Simulation summary

PoCl (C2/m) / LDA (remark: doubtful: it relaxed to a cell whose proportions differ from the given one's by over 8%) / ΔH_f: -0.54 eV/atom
zinc-blende AlAs, +4.5% shear strain between [001] and [110] / PET-MAD-S 1.6 (machine-learned potential) / elastic strain energy: 7.540 meV atom⁻¹ / τ_shear: 2.366 GPa
TiIr4Al3 (I4/mmm) / PET-OMat-S (machine-learned potential) (remark: without LO-TO splitting) / highest optical phonon frequency at Γ: 411 cm^-1
SrRbSbCl6 (P312, no. 149) / HSE06 / ΔH_f: -1.76 eV/atom
Zn2Cd2SeS3 (C2, no. 5) / r2SCAN / D_calc: 4.779 g/cm³ / mean nearest-neighbour (NN) spacing: 2.405 angstrom / lattice parameter along the a axis: 12.58 angstrom / cell parameter along the b axis: 5.724 angstrom / lattice parameter c: 5.730 angstrom / angle β between the conventional lattice vectors a and c: 116.6 degrees
ZnCdSn2O6 (zinc cadmium tin oxide) (R3, no. 146) / r2SCAN / mean atomic volume: 11.9 Å^3/atom
HfZr2C3 (hafnium zirconium carbide) (P3m1, no. 156), -0.8% biaxial strain in the (0001) plane / PBEsol (remark: without LO-TO splitting) / highest optical phonon frequency at Γ: 671 cm^-1
CdO (cadmium oxide) (Fm-3m, no. 225), -1.6% uniaxial strain along [001] / HSE06 / computed direct gap E_g,dir: 2.272 eV / elastic strain energy: 1.433 meV atom⁻¹ / uniaxial tensile stress (negative in compression): -2.243 GPa; vs measured: unstrained CdO (Fm-3m): smallest direct gap 2.28 eV (100 K, thermoreflectance)
Mg4STeSe2 (Amm2, no. 38) / HISS / aggregate compressional wave velocity V_P: 4.755 km s⁻¹ / speed of sound (shear waves, polycrystal): 2.350 km s⁻¹ / Debye temperature Θ_D from the average sound velocity: 262.1 K
Hf-Mo-Pd compound Hf2MoPd (Fm-3m, no. 225) / PET-OMAD-S (machine-learned potential) / aggregate compressional wave velocity V_P: 4.301 km s⁻¹ / speed of sound (shear waves, polycrystal): 2.197 km s⁻¹ / Debye temperature Θ_D from the average sound velocity: 282.3 K
Ag2CdPbS2Se2 (Fmm2), +1.2% shear strain between [100] and [010] / HSE12+SOC / elastic strain energy: 0.094 meV atom⁻¹ / τ_shear: 0.091 GPa
YAgTeSe (Cmm2) / PBEsol / mean atomic volume: 25.7 Å^3/atom